[r2SCAN] Ba3Rh5Ir [P-3m1, no. 164]: volume per atom = 20.3 Å³/atom
[r2SCAN] LiCaC2N [C2/m, no. 12]: theoretical minimum direct band gap = 2.63 eV
[DD-r²SCANH] Na2S2O7 [C2, no. 5]: theoretical VBM–CBM gap = 10.16 eV
[r2SCAN] GdHg2In5 [I4/mmm, no. 139]: volume per atom = 25.1 Å³/atom
[r²SCAN+rVV10] TlLuTe2 [P6_3/mmc, no. 194]: net magnetic moment μ = 0.00 Bohr magnetons per atom
[r²SCAN+U] La2ZnNiO5 [Ima2, no. 46]: volume per atom = 13.5 Å³/atom
[PBE] CdP2O6 [I-42m, no. 121]: theoretical minimum direct band gap = 4.30 eV
[r2SCAN] pseudocubic C3N4 [P-43m, no. 215]: formation enthalpy = 0.67 eV per atom
[r²SCAN+U] Na3MnNbO5 [P-1]: largest site-resolved magnetic moment = 4.22 μB, saturation magnetization = 0.00 T, ferromagnetic stabilization energy relative to the lowest competing magnetic order = -9 meV per magnetic atom
[HSE06] Rb2LuYO4 [P2/m, no. 10]: theoretical minimum direct band gap = 5.07 eV
[PBE] CaMnC [P42/mmc]: density ρ = 3.48 g cm⁻³, decomposition energy ΔEd (compound minus competing phases) = 255 meV atom⁻¹, cohesive energy per atom = 4.34 eV per atom, Fermi-level density of states = 0.42 per eV per atom
[r²SCAN+rVV10] Li2Mg(CO3)2 [C2/m]: theoretical VBM–CBM gap = 5.43 eV
[PBE] Fe3Co4B [Cmcm, no. 63]: density ρ = 8.20 g cm⁻³, decomposition energy ΔEd (compound minus competing phases) = 53 meV atom⁻¹, cohesive energy per atom = 5.23 eV per atom, Fermi-level density of states = 0.78 per eV per atom
[r²SCAN+U] Rb2ScCrF6 [I4/mmm]: volume per atom = 17.1 Å³/atom
[r2SCAN] Tc2FeB2 [P4/mbm, no. 127]: density ρ = 8.97 g cm⁻³, decomposition energy ΔEd (compound minus competing phases) = 10 meV atom⁻¹, cohesive energy per atom = 6.25 eV per atom, Fermi-level density of states = 0.57 per eV per atom
[HSE06] CsTaN2 [I-42d]: theoretical VBM–CBM gap = 3.20 eV; vs experiment: CsTaN2 (Fd-3m): band gap = 2.2 eV (powder, diffuse reflectance)
[PBE] LiMgPdSn [F-43m, no. 216]: formation enthalpy = -0.58 eV per atom
[G0W0 from r²SCAN] rhombohedral perovskite LaAlO3: smallest direct quasiparticle gap from G0W0 on top of r2SCAN = 6.14 eV, lowest direct bandgap relative to the fundamental bandgap (one-shot GW from r2SCAN) = 0.11 eV; vs experiment: band gap = 5.6 eV (perovskite)
[r²SCAN+rVV10] ZrSnSeS2 [Pnma, no. 62]: volume per atom = 24.8 Å³/atom
[r2SCAN] CoVO4 [Pnc2, no. 30]: density ρ = 5.32 g cm⁻³, decomposition energy ΔEd (compound minus competing phases) = 36 meV atom⁻¹, cohesive energy per atom = 5.41 eV per atom
[r²SCAN+rVV10] MnTe2 [Pnnm]: largest site-resolved magnetic moment = 4.28 μB, saturation magnetization = 0.00 T, spin polarization ratio at the Fermi energy (absolute value) = 0.0 %, ferromagnetic stabilization energy relative to the lowest competing magnetic order = -63 meV per magnetic atom; vs experiment: MnTe2 (pyrite, Pa-3): ordered moment = 5 μB (for Mn)
[r2SCAN] Zr4Co4Si7 [I4/mmm, no. 139]: volume per atom = 13.9 Å³/atom
[HSE06] Na2BaMg(PO4)2 [P-3, no. 147]: theoretical minimum direct band gap = 7.37 eV
[r²SCAN+U+rVV10] VReBr6 [P31m, no. 157]: density ρ = 5.28 g cm⁻³
[r2SCAN] GdBO3 [P2_1/c, no. 14]: formation enthalpy = -3.28 eV per atom
[PBE] NaYTe2 [Fd-3m]: formation enthalpy = -1.34 eV per atom
[r²SCAN+rVV10] Ag2YBiS4 [R-3m, no. 166]: density ρ = 6.21 g cm⁻³, decomposition energy ΔEd (compound minus competing phases) = 14 meV atom⁻¹, cohesive energy per atom = 4.13 eV per atom
[r2SCAN] KLiBe2H6 [C2, no. 5]: density ρ = 1.06 g cm⁻³, decomposition energy ΔEd (compound minus competing phases) = -6 meV atom⁻¹, cohesive energy per atom = 2.69 eV per atom
[PBE] CsAl(SeO3)2 [P6_3mc, no. 186]: volume per atom = 18.1 Å³/atom
[r2SCAN] Y3MnAu5 [R-3]: theoretical VBM–CBM gap = 0.00 eV
[r²SCAN+U] Li4Fe3F12 [R-3, no. 148]: volume per atom = 10.3 Å³/atom
[r2SCAN] BaCrMn3As3 [Cmme, no. 67]: net magnetic moment μ = 0.00 Bohr magnetons per atom